delafossite CuGaO2 in R-3m; MS2; theoretical least direct gap: 2.05 eV; vs lab value: CuGaO2 (Pna21): band gap = 1.47 eV (powder, diffuse reflectance absorption edge)
perovskite samarium chromite; revPBE+D3 (remark: 4f levels left out); theoretical least direct gap: 1.58 eV